crystal & symmetry & system & theory & remark & atomic volume [A^3/atom] & expt. \\
\hline
Cs2OsO2Cl4 & C2/m & - & r2SCANh & - & 27 & - \\
CsIrTe2 & R-3m & +0.75% uniaxial strain along [0001] & PET-OMat-S+D3(BJ) (machine-learned potential) & - & 30 & - \\
CuAl$_2$ & Cmcm & - & DFT-LDA & - & 14 & CuAl2 (I4/mcm): volume 14.96 Å³/atom (diffraction) \\
KNaMg$_2$P$_2$ & P4mm & - & AM05 & - & 23 & - \\
CsLaSeTe & R3m & - & DFT-LDA & - & 37 & - \\
ordered Cs$_{0.5}$Rb$_{1.5}$S & P-4m2 & - & r²SCAN & - & 41 & - \\
Ni2Ga2Sn & P-3m1 & -1.5% biaxial strain in the (0001) plane & r²SCAN & - & 15 & - \\
Ti3TaIn2 & P4/mmm & at 10 GPa & DFT-LDA & - & 16 & - \\
Pb$_3$SnO$_6$ & R-3 & under 3 GPa pressure & PET-OMat-S (machine-learned potential) & - & 15 & - \\
Mo$_6$N & P-31m & - & PET-MAD-S 1.6 (machine-learned potential) & - & 14 & - \\
MgZn$_3$O$_2$S$_2$ & Pmm2 & - & DFT-LDA & - & 13 & - \\
Mg2CdZnTe4 & P-4m2 & - & DFT-LDA & - & 31 & - \\
LiIrTe$_2$ & P-3m1 & - & BLYP & - & 24 & - \\
Cu2ZnSnSe4 & I-42m & -0.8% uniaxial strain along [110] & r²SCAN & - & 23 & unstrained Cu2ZnSnSe4 (I-42m): volume 22.93 Å³/atom (diffraction) \\
ScHf$_3$Zr$_2$ & P-62m & - & GGA-PBEsol & - & 22 & - \\
Hf$_2$Zr$_4$TiVN$_4$ & Imm2 & - & MACE-MPA-0 (machine-learned potential) & - & 15 & - \\
BaSrCa$_2$S$_4$ & Cmmm & - & PET-OMAD-S+D3(BJ) (machine-learned potential) & - & 25 & - \\
ordered Sn$_{0.5}$Si$_{0.125}$Ge$_{0.375}$ & Cm & uniaxially strained by +0.5% along [001] & PBEsol+D3(BJ) & - & 28 & - \\
TiHfCN & Pmm2 & - & MACE-MPA-0 (machine-learned potential) & - & 11 & - \\
GeCdSn2SbAs3 & Cm & - & PET-OMat-S (machine-learned potential) & - & 31 & - \\
Hf3Mo & Immm & - & DFT-LDA & - & 19 & - \\
RbMgAsCl$_6$ & P312 & - & GGA-PBEsol & - & 29 & - \\
Ag2B2Te3Se & C2 & - & SevenNet-l3i5 (machine-learned potential) & - & 23 & - \\
Ge₅SSeTe₃ & Cm & ε_biax = +2% in the (001) plane & r2SCAN+SOC & - & 27 & - \\
chalcopyrite CuGaSe$_2$ & - & - & PET-OMAD-S (machine-learned potential) & - & 21 & volume 21.76 Å³/atom (293 K, diffraction) \\
Cd$_2$Zr$_2$Zn & I4/mmm & - & PET-MAD-S 1.6 (machine-learned potential) & - & 20 & - \\
Al$_2$Ga$_2$N$_2$PAs & Fmm2 & - & HSE & - & 16 & - \\
S & P3$_2$21 & - & rVV10 & doubtful: it relaxed to a cell whose proportions differ from the given one's by over 8% & 24 & S (Fddd): volume 25.76 Å³/atom (298 K, diffraction) \\
V2W3 & R-3m & - & vdW-DF-cx & - & 15 & - \\
Lu$_2$O$_2$Se & P-3m1 & - & TM & - & 16 & - \\
ScNi$_4$Cu & F-43m & under 2 GPa pressure & mBEEF & - & 12 & - \\
SeO2 & Pmc21 & - & PBEsol+D3 & - & 14 & SeO2 (P42/mbc): volume 14.58 Å³/atom (139 K, diffraction) \\